r²SCAN+rVV10 run on GaTiSbO6 (Fdd2) finished: atomic volume = 11 Å³/atom
r²SCAN+rVV10 run on ZnFe2Te4 (I-4) finished: maximum atomic magnetic moment μ_max = 3.41 μB, magnetisation μ0M = 0.00 T, lowest energy among non-FM spin configurations, referenced to FM = -361 meV per magnetic atom
r2SCAN run on SrTcO3 (Cmc21) finished: density = 6.16 g/cm^3, energy relative to competing phases = 22 meV per atom, atomization energy per atom = 5.72 eV per atom
r2SCAN run on Li2ScGa (Fm-3m) finished: net magnetization = 0.0 Bohr magnetons per atom
r2SCAN run on LiTaSi2N4 (P63/mmc) finished: incompressibility = 177 GPa
r2SCAN run on TiW2Al (Fm-3m), (2 1 1) facet (remark: perhaps lowered by a distortion) finished: E_surf = 1.8 J/m^2
r2SCAN run on Y2Si (Pmma) finished: density = 4.41 g/cm^3, energy relative to competing phases = 33 meV per atom, atomization energy per atom = 4.97 eV per atom, DOS at the Fermi level = 0.58 per eV per atom
r²SCAN+DMFT at 600 K with a fixed double counting, paramagnetic run on V5Pd4Au6 (C2/m), double counting: fixed, bands: r2scan, kelvin: 600 finished: band gap of the paramagnetic state from DMFT = 0.0 eV, largest long-lived local moment of the paramagnet along a single axis from dynamical mean-field theory = 1.17 μB, maximum DMFT instantaneous local moment √⟨m_z²⟩ = 2.28 μB
r2SCAN run on TiTa3C (P21/m) finished: formation energy = -0.4 eV per atom
r2SCAN run on Rb3AgO (Pm-3m), (100) surface finished: E_surf = 0.2 J/m^2
PBEsol+DMFT at 300 K with a fixed double counting, paramagnetic run on YSc2Fe4Ni2Si6 (I4/mmm), double counting: fixed, bands: pbesol, kelvin: 300 finished: band gap of the paramagnetic state from DMFT = 0.0 eV, DMFT mass enhancement = 3.12, coefficient of the T-linear electronic heat capacity per formula unit in DMFT = 141.4 mJ/(mol K²), largest long-lived local moment of the paramagnet along a single axis from dynamical mean-field theory = 1.14 μB, maximum DMFT instantaneous local moment √⟨m_z²⟩ = 2.06 μB
r2SCAN run on FeTa2O7 (Cm) finished: formation energy = -2.5 eV per atom
r2SCAN run on hexagonal terbium trihydride finished: formation energy = -0.7 eV per atom
r²SCAN+U run on La2CuNiO5 (C2/m) finished: atomic volume = 13 Å³/atom
HSEsol run on Cs2RbNbSe4 (Cmc21) finished: net magnetization = 0.0 Bohr magnetons per atom
r2SCAN run on ThZr3Pt4 (Pmm2) finished: density = 12.98 g/cm^3, energy relative to competing phases = 48 meV per atom, atomization energy per atom = 6.90 eV per atom, DOS at the Fermi level = 0.53 per eV per atom
r2SCAN run on Fe2NiGa (P4/nmm) finished: maximum atomic magnetic moment μ_max = 2.77 μB, magnetisation μ0M = 1.31 T, magnitude of the spin polarization at the Fermi level = 27 %, lowest energy among non-FM spin configurations, referenced to FM = 53 meV per magnetic atom; vs measured: Fe2NiGa (inverse Heusler, Hg2CuTi type, F-43m): saturation moment per atom = 1.222 μB (SQUID magnetometry)
r2SCAN run on YIn2N3 (P3m1) finished: formation energy = -0.7 eV per atom
r²SCAN+rVV10 run on copper(II) thiocyanate (P-1) finished: atomic volume = 17 Å³/atom; vs measured: volume = 17.25 Å³/atom (300 K, diffraction)
linear response in r²SCAN run on NbPS (Immm) finished: r2SCAN electron-phonon coupling strength = 0.62
r²SCAN+rVV10 run on α-tin monosulfide (Pnma), non-spin-polarized finished: formation energy = -0.5 eV per atom; vs measured: SnS (Pnma): formation enthalpy = -105 kJ/mol
r²SCAN+U run on Sr(VO)2(PO4)2 (Fdd2) finished: incompressibility = 118 GPa
r2SCAN run on Li4CaTeI4 (P3m1) finished: shear modulus G = 8 GPa, elastic modulus (E) = 20 GPa
r2SCAN run on La3MoO6 (C2/m) finished: atomic volume = 17 Å³/atom